First-principles data

Within r2SCAN meta-GGA, a (101̄1)-oriented film of Te (about 10 Å thick, with selenium in place of the outermost tellurium) is found to have an ionization energy of 5.15 eV.

Substitutional Ta on the Ti site (TaTi) in Ba₂NbTiO₆ in P4/mmm, #123 (sublattice concentration 1/4) was studied in rSCAN (remark: doubtful: it includes the strain energy of another functional's geometry), where its substitution energy equals 1.11 eV.

Within DFT-LDA, the (1 1 0) surface plane of VFeSb in F4̄3m, #216 (d_slab = 8.2 Å) is found to have a largest spin moment on one atom of 0.390 μB.

Substitutional Bi on the Sn site (BiSn) in ordered Sn₀.₅Si₀.₅O₂ in C222₁, #20 (sublattice concentration 1/4) was studied in DFT (PBEsol), where its lattice constant a equals 7.295 Å, its lattice constant b equals 7.131 Å, its lattice constant c equals 7.688 Å, its mean distance from the doped site to its 4 nearest neighbours equals 2.117 Å and its change in volume per atom equals 2.508 %.

Within DFT (PBEsol), the (0 1 0) surface plane of Pt₃Ge in C2/m, #12 (d_slab = 7.8 Å) is found to have a mean distance to the nearest neighbour of 2.461 Å, a distance between the film's outermost nuclei of 7.192 Å and a shortest distance between two atoms of 2.395 Å.

In the lab, CdS (phase not stated) shows an ionisation energy of 6.7 eV (single crystal, (110) face, 1x1 surface). The (1 1 0) surface plane of zinc blende CdS in F4̄3m, #216 (d_slab = 8.4 Å) was studied in DFT (PBE), where its ionization energy equals 6.02 eV.

Within DFT (PBEsol), substitutional Zr on the Sc site (ZrSc) in ScS in Immm, #71 (biaxial ε∥ = -0.75% on (110), 6.25% Zr) is found to have a density of states within about 0.4 eV of the Fermi level of 0.501 states/eV per atom.

NbMoSe₄ in Cm, #8 was studied in rev-vdW-DF2, where its calculated band gap equals 0.00 eV.

A neutral missing Si atom (VSi) (site 4 of 5) in ordered W₀.₇₅Mo₀.₂₅Ge₀.₂₅Si₁.₇₅ in Pmm2, #25 (periodic cell with 24 atoms) was studied in DFT (PBEsol), where its density of states within about 0.4 eV of the Fermi level equals 0.345 states/eV per atom.

Within HSEsol, a freestanding sheet of ordered CrOBr₀.₇₅Cl₀.₂₅ (remark: doubtful) is found to have an electron affinity of 3.98 eV.

Within PET-OMAD-S (machine-learned potential), TaNb₂WO₈ in P1̄, #2 is found to have a shear modulus (Hill average) of 104.5 GPa, a Young's modulus (Hill average) of 276.2 GPa and a highest zone-centre vibration of the computed cell of 704.9 cm⁻¹.

ordered Mg₀.₅Zn₀.₅Se in P4/mmm, #123 was studied in PET-OMat-S (machine-learned potential), where its volume equals 20.2 Å³/atom.

Within PBE+D3(BJ), BiSbSe₂Te in R3̄m, #166 is found to have a formation energy of -0.25 eV/atom.

The (010) surface of Pt2Si in Pnma (5.5 Å film) was studied in SevenNet-l3i5 (machine-learned potential), where its surface energy equals 1.41 J/m2.

Within DFT (PBE), substitutional Si (SiGe) (site 1 of 2) in R8 Ge in R3̄, #148 (sublattice concentration 1/32) is found to have a lattice constant a of 9.992 Å, a lattice constant c of 5.970 Å, a mean distance from the doped site to its 4 nearest neighbours of 2.472 Å and a change in volume per atom of -0.599 %.

The (1 0 0) surface plane of Pt₃Au₂Cu in C2/m, #12 (d_slab = 17.3 Å) was studied in BLYP (remark: doubtful: it includes the strain energy of another functional's geometry), where its surface energy equals 1.04 J/m2.

The (112̄0) surface plane of ordered Cd₀.₅Zn₀.₅S in P3m1, #156 (d_slab = 5.9 Å) was studied in PBE0@PBE, where its calculated band gap equals 4.09 eV.

Within MEAM (force field), the (1 0 0) surface plane of B19 MoPt (d_slab = 11.2 Å) is found to have a surface energy of 2.29 J/m2.

Experimentally, WP (Pnma) has a = 5.722, b = 3.243, c = 6.211 Å (MnP-type orthorhombic, 300 K, Pnma setting, powder X-ray diffraction, on the paper's own axes) and a density of 12.3 g/cm³ (MnP-type). orthorhombic WP was studied in r2SCAN meta-GGA, where its lattice constant a equals 5.739 Å, its lattice constant b equals 3.269 Å, its lattice constant c equals 6.206 Å, its density equals 12.25 g/cm³, its mean distance to the nearest neighbour equals 2.461 Å and its shortest distance between two atoms equals 2.461 Å.

A neutral Pt vacancy in ZrPtSi2 in Pmn21 (32-atom cell) was studied in DFT (PBEsol), where its mean outward shift of the defect site's first shell of neighbours equals -0.043 Å and its largest shift of a host atom equals 0.121 Å.

Zn substituting for Ga (site 1 of 3) in Ga3Al2As5 in Cm (1 in 9) was studied in MS2 (remark: doubtful: it includes the strain energy of another functional's geometry), where its substitution energy equals 0.92 eV.

BeAlGaO₄ in P2₁/m, #11 was studied in HSE06+D4 (remark: doubtful: it includes the strain energy of another functional's geometry), where its energy of mixing from BeGa2O4 and BeAl2O4 in the P21/m structure equals 7.068 meV/atom.

The (100) surface of BaCoNiAs2 in I-4m2 (8.1 Å film) was studied in DFT (PBEsol) (remark: doubtful), where its work function equals 3.40 eV.

In the lab, bulk AgGaTe2 (I-42d) shows a band gap of 1.15 eV. The (110) surface of AgGaTe2 in I-42d (6.7 Å film) was studied in HSE06@PBE, where its calculated band gap equals 1.42 eV.